## tetragonal gallium aluminum oxide GaAlO₃ in I4/mcm, #140, P = 16 GPa
DFT (PBE) results
calculated minimum direct energy gap: 0.700 eV
experiment: GaAlO3 (alloy, R-3c): band gap 6.45 eV (film, XPS energy-loss onset)

## trigonal indium aluminum phosphide InAl₂P₃ in P3m1, #156
AM05 results
calculated minimum direct energy gap: 1.847 eV

## triclinic WO₃ (tungsten trioxide) in P1, #1
r2SCAN meta-GGA results
calculated minimum direct energy gap: 2.950 eV
experiment: WO3 (P21/c): smallest direct gap 3.5 eV (direct optical gap, photoelectrochemical)

## beta-mercurous molybdate, +2.4% uniaxial deformation along [001], cell otherwise fixed
DFT-LDA results
calculated minimum direct energy gap: 1.921 eV

## monoclinic indium gallium phosphide InGa₂P₃ in Cm, #8, [100] axis strained uniaxially by +0.75%
HSE06@PBE results
calculated minimum direct energy gap: 1.922 eV

## orthorhombic barium calcium arsenide Ba₂CaAs₂ in Cmc2₁, #36
optB86b-vdW results
calculated minimum direct energy gap: 0.845 eV

## trigonal MgSiN₂ (magnesium silicon nitride) in P3m1, #156
HSE06 hybrid DFT results
calculated minimum direct energy gap: 2.752 eV
experiment: MgSiN2 (Pna21): smallest direct gap 6.35 eV (film, optical transmittance)

## orthorhombic ordered Zr₀.₂₅Ti₀.₇₅O₂ in Cmmm, #65
B3LYP results
calculated minimum direct energy gap: 3.871 eV

## orthorhombic gallium aluminum arsenide Ga₂AlAs₃ in Imm2, #44, [010] axis strained uniaxially by +1.6%
HSE06@PBE results
calculated minimum direct energy gap: 1.252 eV

## orthorhombic B₅N₂P₃ in Imm2, #44
DFT (PBEsol) results
calculated minimum direct energy gap: 0.545 eV

## Li2TaSbO6 in R3, -1.2% biaxial strain in the (11-20) plane
RPBE results
calculated minimum direct energy gap: 3.509 eV

## monoclinic hafnium tin sulfide HfSnS₄ in Pc, #7
HSE06 hybrid DFT results
calculated minimum direct energy gap: 1.192 eV

## WS₂ (tungsten disulfide), 2D sheet, in-plane strain: -0.75%, biaxial
LDA (VWN) results
calculated minimum direct energy gap: 1.885 eV

## monoclinic CaVAsO₆ in Cm, #8, (001)-plane biaxial strain: -1%
HSE06 hybrid DFT results
calculated minimum direct energy gap: 3.927 eV

## wurtzite aluminum arsenide
DFT-LDA results
calculated minimum direct energy gap: 1.554 eV
experiment: AlAs (zincblende, F-43m): smallest direct gap 3.0 eV

## tetragonal InBN₂ in P4̄m2, #115, +1.5% uniaxial deformation along [110], cell otherwise fixed
DFT-LDA results
calculated minimum direct energy gap: 0.874 eV

## cubic cesium rubidium zirconium chloride CsRbZrCl₆ in F4̄3m, #216, +1.6% uniaxial deformation along [110], cell otherwise fixed
HSE06@PBE results
calculated minimum direct energy gap: 5.375 eV

## GaSc4N5 in I4/m, on the lattice of InSc4N5
HSE03 results
calculated minimum direct energy gap: 2.271 eV

## Ga2AlSb3 in P3m1
HSEsol results
calculated minimum direct energy gap: 0.838 eV

## monoclinic titanium tungsten oxide TiWO₅ in Cc, #9
HSEsol results
calculated minimum direct energy gap: 3.344 eV

## SnO2 in Fd-3m
GW (G0W0@PBE) results
calculated minimum direct energy gap: 4.490 eV
experiment: SnO2 (P42/mnm): band gap 3.5 eV (n-type electrode)

## Ga4Te2SeS, sheet, +2% uniaxial strain along a shortest lattice vector
GLLB-SC results
calculated minimum direct energy gap: 2.530 eV

## hexagonal BAs (boron arsenide) in P6₃mc, #186, keeping the BP lattice
PBE0@PBE results
calculated minimum direct energy gap: 4.202 eV
experiment: unstrained BAs (F-43m): smallest direct gap 4.12 eV (298 K, ellipsometry)

## CuAu-ordered Al₀.₅Ga₀.₅N in P4̄m2, #115
PBE0 results
calculated minimum direct energy gap: 4.630 eV